formula	space group	theory	V/N [A^3/atom]	lab value
TiCrFe	No. 38	r2SCAN	13	-
CsK2PuCl5	Immm	r2SCAN+rVV10	34	-
MgCd5Cl12	No. 12	r2SCAN+rVV10	24	-
Y6Ru2Bi	No. 71	r2SCAN	27	-
CrCoAs	No. 189	r2SCAN	13	-
CuMn5Br12	No. 12	r2SCAN+U+rVV10	26	-
YMnB	P4/nmm	r2SCAN+rVV10	17	-
La2SbS	No. 164	r2SCAN+rVV10	30	-
Li2NpO3	No. 65	r2SCAN	13	-
K6OS2	No. 14	r2SCAN+rVV10	29	-
C6H8N2O2	P-1	r2SCAN+rVV10	8	volume 8.79 Å³/atom (150 K, diffraction)
Sm3ReO7	No. 38	r2SCAN	14	-
Ba2Pd5Si4	Fmmm	r2SCAN	20	-
C12H9Cl2CuN3S	No. 9	r2SCAN+rVV10	11	-
Ba7HfN6	No. 60	r2SCAN	23	-
Bi2GeSe4	No. 166	r2SCAN+rVV10	27	-